{"formula": "PbHgSe2", "sg": "R3m, #160", "xc": "PBE+D3(BJ)", "lowest optical phonon at the zone centre (negative if imaginary) [cm⁻¹]": 17.05}
{"formula": "MgIn2GeO6", "sg": "P-6m2, #187", "xc": "PET-OMat-S (machine-learned potential)", "volume [Å³/atom]": 12}
{"formula": "Sn2O", "sg": "I41/amd", "xc": "MACE-MPA-0 (machine-learned potential)", "energy of formation [eV/atom]": -0.6}
{"formula": "SiGe", "sg": "P-6m2, #187", "xc": "HSE06@PBE", "calculated smallest direct gap [eV]": 0.827}
{"formula": "MoSi2C3", "sg": "P3m1, #156", "case": "+1.5% biaxial strain in the (0001) plane", "xc": "PBEsol", "volume [Å³/atom]": 11}
{"formula": "HfZr2NbO8", "sg": "Pmm2, #25", "case": "-3% uniaxial strain along [100]", "xc": "PBE", "remark": "doubtful", "density of states within about 0.4 eV of the Fermi level [states/eV per atom]": 0.263}
{"formula": "BaSr2Ti3O9", "sg": "P4/mmm, #123", "xc": "r2SCAN", "energy of formation [eV/atom]": -3.5}
{"formula": "ScBN2", "sg": "P3m1", "xc": "PBEsol", "density [g/cm³]": 3.496, "mean distance to the nearest neighbour [Å]": 1.685, "lattice constant a [Å]": 3.043, "lattice constant c [Å]": 4.963, "mean distance from the Sc site to its 4 nearest neighbours [Å]": 2.003}
{"formula": "Sc2Zn2CP2", "sg": "P-6m2", "case": "-2.4% biaxial strain in the (0001) plane", "xc": "PW91", "remark": "doubtful: it includes the strain energy of another functional's geometry", "energy relative to the unstrained cell [meV/atom]": 13.46}
{"formula": "Ta4Cr2N3", "sg": "C2/m, #12", "xc": "LDA (VWN)", "density of states within about 0.2 eV of the Fermi level [states/eV per atom]": 0.750, "spin polarisation near the Fermi level [%]": -3.26, "largest spin moment on one atom [μB]": 0.452}
{"formula": "CoNi2Si6", "sg": "I4/mmm, #139", "case": "-0.5% biaxial strain in the (110) plane", "xc": "GFN1-xTB (tight binding)", "remark": "doubtful: it relaxed to a cell whose proportions differ from the given one's by over 8%", "volume [Å³/atom]": 15}
{"formula": "In2AlAs3", "sg": "P3m1", "xc": "GW (G0W0 from PBE)", "calculated smallest direct gap [eV]": 0.820}
{"formula": "HfTa2TiO8", "sg": "Pm, #6", "case": "at 8 GPa", "xc": "PBEsol", "density of states within about 0.4 eV of the Fermi level [states/eV per atom]": 0.431, "spin polarisation near the Fermi level [%]": 15.70, "largest spin moment on one atom [μB]": 0.299}
{"formula": "C40 TaSi2", "sg": "P6422", "xc": "PBE", "bulk modulus [GPa]": 185, "lab value": "bulk modulus 192.5 GPa (295 K, resonant ultrasound spectroscopy)"}
{"formula": "MgSnN2", "sg": "P3m1, #156", "xc": "PBE+D3(BJ)", "lowest optical phonon at the zone centre (negative if imaginary) [cm⁻¹]": 122.8}
{"formula": "BaCaSb4", "sg": "Pm, #6", "case": "-3% biaxial strain in the (100) plane", "xc": "PET-OMAD-S (machine-learned potential)", "volume [Å³/atom]": 30}